Calculated properties

HgSe (Cmc2_1); TASK; calculated band-gap energy 0.00 eV [experiment: HgSe (F-43m): band gap 0.0 eV (zero-gap material)]
Ga5NP4 (I-4); DFT (r2SCAN); min. optical phonon freq. at Γ (imag. as negative) 122.4 cm⁻¹; κl,avg (300 K) 74.86 W/(m·K); lattice thermal conductivity perpendicular to the c axis at room temperature 74.22 W/(m·K); c-axis component of the lattice thermal conductivity tensor at room temperature 76.15 W/(m·K); mean phonon thermal conductivity κph at room temperature, excluding phonon-isotope scattering 79.32 W/(m·K)
Cr2MoVN4 (P3m1); DFT (PBEsol); volume per atom 8.5 Å³ per atom
KCoTe2 (R3m); hybrid DFT (HSE06); volume per atom 26.4 Å³ per atom
Sn2Hg2ZnS5 (I-4m2); MACE-MPA-0 (machine-learned potential); formation energy from the elements -0.26 eV atom⁻¹
Mn4Rh4BiSb3 (P-43m); mBEEF (remark: doubtful: it includes the strain energy of another functional's geometry); MnRhSb–MnRhBi mixing energy (F-43m endmembers as reference) 1.048 meV per atom
Ca4Au4AsP3 (Fmm2); PET-OMAD-S (machine-learned potential); GH 35.18 GPa; Young's modulus (Voigt–Reuss–Hill average) 90.75 GPa; maximum zone-centre vibrational frequency of the computational cell 332.7 cm⁻¹; CaAuAs–CaAuP mixing energy (P-6m2 endmembers as reference) 0.353 meV per atom; isotropic Poisson ratio (VRH) 0.290; polycrystalline longitudinal elastic wave velocity vl 4.009 km/s
Li2NaInCl6 (R3), -1.6% biaxial strain in the (10-10) plane; PET-OMat-S (machine-learned potential); E_strained − E_unstrained 1.525 meV per atom; average in-plane stress (tensile positive) -0.682 GPa
ZrTaHf2 (Fm-3m); DFT (PBEsol); min. optical phonon freq. at Γ (imag. as negative) -34.78 cm⁻¹
La4Te3SeCl4 (Fmm2); r²SCAN+D3(BJ); directionally averaged hole effective mass (harmonic mean) 0.462 m_0; maximum zone-centre vibrational frequency of the computational cell 211.9 cm⁻¹
CdPb4SSe4 (I-4m2); DFT (r2SCAN); D_calc 5.838 g/cm3; mean nearest-neighbour distance 2.846 Å; cell length a 4.616 Å; lattice parameter c 34.42 Å; mean distance d_avg of the 4 nearest atoms from the Pb site 2.930 Å
Co3Ge2 (R-3m); r²SCAN+rVV10; D(E) averaged from about 0.2 eV below to about 0.2 eV above EF 0.666 states/eV per atom; spin polarization near the Fermi level -18.38 %; maximum local spin moment 1.049 Bohr magnetons
AlB2-type YB2; DFT (PBEsol); ρab (phonon-limited, 300 K) 11.96 μΩ·cm; e-ph resistivity at room temperature (I ∥ c) 14.44 μΩ·cm; λep 0.375; electron mean free path (EMFP) at room temperature 10.18 nm [experiment: resistivity 39 μΩ cm (AlB2 type, single crystal, in the basal plane), resistivity 39 μΩ cm (298 K)]
ZrGe (Cmcm), -1.5% (001) biaxial strain; DFT (r2SCAN); min. optical phonon freq. at Γ (imag. as negative) 104.1 cm⁻¹
RbInSe (Cmcm); DFT (r2SCAN); volume per atom 33.8 Å³ per atom
PbSe2 (I4/mcm); DFT (PBEsol) (remark: without LO-TO splitting); maximum zone-center phonon frequency (no LO-TO splitting) 259 cm⁻¹
CdSnAsSb (Cc); r²SCAN+rVV10; calculated band-gap energy 0.00 eV
RbGeP (R3m); DFT (PBEsol); B0 38 GPa
TePBr (P3m1); r²SCAN+D3(BJ); min. optical phonon freq. at Γ (imag. as negative) 76.43 cm⁻¹; κl,avg (300 K) 3.065 W/(m·K); lattice thermal conductivity perpendicular to the c axis at room temperature 4.144 W/(m·K); c-axis component of the lattice thermal conductivity tensor at room temperature 0.908 W/(m·K); mean phonon thermal conductivity κph at room temperature, excluding phonon-isotope scattering 3.092 W/(m·K)
Ga2BAs3 (I-4m2), (001) in-plane biaxial strain of +3%, no out-of-plane cell relaxation; DFT (r2SCAN); calculated band-gap energy 0.66 eV
ScLuO3 (P-6m2); DFT (PBEsol); B0 136 GPa
In4N3As (Pmm2); HSEsol; min. optical phonon freq. at Γ (imag. as negative) 64.33 cm⁻¹
Ca3Ta2O8 (R-3m); HSEsol; calculated band-gap energy 5.56 eV
Ta2Co (I4/mcm); SCAN+rVV10; volume per atom 14.9 Å³ per atom [experiment: volume 15.49 Å³/atom (diffraction)]
Fr2Au6Se3S (Cm); DFT (r2SCAN) (remark: doubtful); electron effective mass 0.35 m_0
Gd2Co2Si5Ge (Amm2); DFT (PBEsol); D(E) averaged from about 0.2 eV below to about 0.2 eV above EF 0.323 states/eV per atom; spin polarization near the Fermi level -14.16 %; maximum local spin moment 6.921 Bohr magnetons
Mo2WRu3Ni6 (C2/m), -3.6% (001) biaxial strain; hybrid DFT (HSE06); volume per atom 11.7 Å³ per atom
Y2SeS2 (C2/m); DFT (PBEsol); electron effective mass 0.39 m_0
β-HfMo2O8; hybrid DFT (HSE06); shortest Hf–neighbor distance in the first coordination shell 2.117 Å; maximum first-shell bond length around hafnium 2.304 Å
NaSrGaF6 (P312); hybrid DFT (HSE06); volume per atom 14.7 Å³ per atom
Y3HfZn4 (P4/mmm); MACE-MPA-0 (machine-learned potential); GH 28.10 GPa; Young's modulus (Voigt–Reuss–Hill average) 72.51 GPa; elastic stiffness c11 73.67 GPa; elastic stiffness c12 46.77 GPa; elastic stiffness c13 49.37 GPa; elastic stiffness c33 81.10 GPa
V2MoIr (P4/mmm); MACE-MPA-0 (machine-learned potential); elastic stiffness c44 94.67 GPa; isotropic Poisson ratio (VRH) 0.327; polycrystalline longitudinal elastic wave velocity vl 5.653 km/s; polycrystalline transverse sound velocity 2.864 km/s; ΘD (elastic) 394.2 K